DFT results

PBE+D3 predicts that Al6 S1 Se5 (Cm, no. 8) has a calculated minimum direct energy gap of 1.563 eV.

DFT-LDA predicts that PbHfO2S (P4/mmm) (at 6 GPa) has a calculated minimum direct energy gap of 1.318 eV.

Experimentally, unstrained Cd1 S1 (sphalerite, F-43m) has a band gap of 2.4 eV. HSE06@PBE predicts that Cd1 S1 (P63mc, no. 186) (uniaxial strain ε = +1.5% along [0001]) has a calculated minimum direct energy gap of 2.026 eV.

Experiment gives BaZrO3 (Pm-3m) a smallest direct gap of 5.3 eV (cubic perovskite, Γ-Γ). DFT-LDA gives cubic perovskite BaZrO3 a calculated minimum direct energy gap of 3.282 eV.

DFT (PBE) gives Ge2 N4 Si1 (P21/m, no. 11) (+3% biaxial strain parallel to (001)) a calculated minimum direct energy gap of 2.869 eV.

GFN1-xTB (tight binding) gives Ge1 N4 Si2 (P21/m, no. 11) a calculated minimum direct energy gap of 3.885 eV.

DFT-LDA gives a 2D form of Mo1 S2 (ε_biax = -1.2% in plane) a calculated minimum direct energy gap of 1.821 eV.

HSEsol predicts that S1 Se1 Zr1 (P3m1, no. 156) has a calculated minimum direct energy gap of 1.954 eV.

When unstrained Ga2O3 (α (corundum), R-3c) is measured, the smallest direct gap is 5.3 eV. HSE06@PBE predicts that alpha-Ga2O3 (R-3c) (+1% biaxial strain in the (0001) plane, other dimensions held) has a calculated minimum direct energy gap of 3.869 eV.

Experimentally, unstrained O2 Ti1 (anatase, I41/amd) has a smallest direct gap of 3.5 eV. DFT (PBEsol) gives O2 Ti1 (Fm-3m, no. 225) (constrained to the ZrO2 lattice) a calculated minimum direct energy gap of 1.435 eV.

Experimentally, unstrained WSe2 (2H, P63/mmc) has a smallest direct gap of 1.71 eV (77 K, A exciton transition energy, exciton binding not added). PBE0@PBE predicts that 2H-WSe2 (biaxially strained by -3.6% in the (0001) plane, cell otherwise fixed) has a calculated minimum direct energy gap of 2.744 eV.

Experimentally, Ga0.5In0.5As (alloy, F-43m) has a band gap of 0.72 eV (polycrystal, 300 K, direct, n = 5e16 to 2.5e18 cm-3, photoconductivity). PBE0 gives InGaAs2 (P3m1) (+0.8% biaxial strain in the (0001) plane) a calculated minimum direct energy gap of 0.369 eV.

Experimentally, NaCl (Fm-3m) has a band gap of 8.6 eV (NaCl structure). r2SCAN meta-GGA predicts that halite (NaCl) has a calculated minimum direct energy gap of 5.944 eV.

When Cu3PSe4 (Pmn21) is measured, the optical gap is 1.4 eV (at room temperature, by diffuse reflectance, on a powder). HSEsol gives Cu3PSe4 (Pmn21) (-1% biaxial strain in the (100) plane) a calculated minimum direct energy gap of 1.103 eV.

In experiments on NaI (rock salt, Fm-3m) at ambient pressure, the band gap is 5.9 eV (mostly low-temperature values). r2SCAN meta-GGA predicts that B1 NaI (P = 0.5 GPa) has a calculated minimum direct energy gap of 4.562 eV.

HSE06@PBE gives ordered Ga0.5Al0.5As0.5Sb0.5 (R3m, no. 160) (-1% biaxial strain parallel to (0001)) a calculated minimum direct energy gap of 0.892 eV.

PBEsol+D3 gives La1 Lu1 Mg1 O4 (I4mm, no. 107) (P = 9 GPa) a calculated minimum direct energy gap of 2.839 eV.

DFT (PBEsol) gives ordered Ge1.5Si1.5N4 (C2, no. 5) (+2.4% biaxial strain parallel to (010)) a calculated minimum direct energy gap of 2.499 eV.

DFT (PBEsol) gives ZrSiO4 (P21) a calculated minimum direct energy gap of 2.390 eV.

PBE0@PBE predicts that Na1 S3 Ta1 (R3m, no. 160) (P = 2 GPa) has a calculated minimum direct energy gap of 3.139 eV.

DFT (PBEsol) gives S1 Se1 Sn1 (P21/m, no. 11) a calculated minimum direct energy gap of 0.801 eV.

GW (G₀W₀@PBE) gives In1 La1 N6 Sc4 (C2/m, no. 12) a calculated minimum direct energy gap of 2.285 eV.

HSE06@PBE predicts that HfS2 (P42/nmc) has a calculated minimum direct energy gap of 1.619 eV.

rSCAN predicts that Ba2ZrPbO6 (P4/mmm) has a calculated minimum direct energy gap of 1.326 eV.

Experimentally, BaTiO3 (tetragonal, P4mm) at ambient pressure has a smallest direct gap of 3.13 eV (single crystal, 298 K, from k^2 extrapolation, optical absorption edge). HSE06 hybrid DFT gives tetragonal BaTiO3 (P = 8 GPa) a calculated minimum direct energy gap of 3.418 eV.

PBE0@PBE gives a 2D form of S1 Sb2 Te2 a calculated minimum direct energy gap of 1.815 eV.

Measurements on Al1 Ga1 O3 (alloy, R-3c) find a band gap of 6.45 eV (film, XPS energy-loss onset). GW (G₀W₀@PBE) predicts that Al1 Ga1 O3 (Cm, no. 8) has a calculated minimum direct energy gap of 5.819 eV.

optB88-vdW predicts that O6 Pb1 Ti1 Y2 (R32, no. 155) (constrained to the Y2PbZrO6 lattice) has a calculated minimum direct energy gap of 1.544 eV.

HSE06@PBE predicts that ordered Mg1.5Zn1.5Al2N4 (C2, no. 5) (uniaxial strain ε = -3% along [010]) has a calculated minimum direct energy gap of 3.502 eV.

As measured, ZnS (F-43m) has a band gap of 3.66 eV (zincblende, 300 K, direct). DFT (PBEsol) gives zinc blende ZnS (F-43m, no. 216) a calculated minimum direct energy gap of 2.207 eV.

Measurements on unstrained Ga1 In1 O3 (β-Ga2O3 type, C2/m) find a band gap of 3.3 eV (approximate). PBE0 predicts that Ga1 In1 O3 (R-3, no. 148) (applied [1-100]–[11-20] shear of +3.38%) has a calculated minimum direct energy gap of 3.855 eV.

In the lab, CsGeI3 (R3m) shows a band gap of 1.6 eV. DFT (PBEsol) gives cubic perovskite CsGeI3 a calculated minimum direct energy gap of 0.341 eV.